Calculated properties

With DFT-r2SCAN, we obtain for IrLaO3 [Pnma, No. 62] a volume of 12.7 Å³/atom.
Calculations on PtP2O6 [Pmna] with DFT-r2SCAN yield a volume of 13.6 Å³/atom.
Experimentally, ZnSO4·H2O (C2/c) has a volume of 9.83 Å³/atom (diffraction). Calculations on gunningite (ZnSO4·H2O) with DFT-r2SCAN yield a volume of 9.8 Å³/atom.
With r2SCAN+U, we obtain for NiIr2F9 [P321] a volume of 12.8 Å³/atom.
With r2SCAN+U, we obtain for orthorhombic perovskite TiNdO3 a volume of 12.3 Å³/atom.
With DFT-r2SCAN, we obtain for Rh2YbGe2 [I4/mmm, No. 139] a volume of 17.5 Å³/atom.
With r2SCAN+rVV10, we obtain for SnGa2MgAs4 [I-42m, No. 121] a volume of 24.8 Å³/atom.
Calculations on InHg2AgS4 [Cm, No. 8] with r2SCAN+rVV10 yield a volume of 24.9 Å³/atom.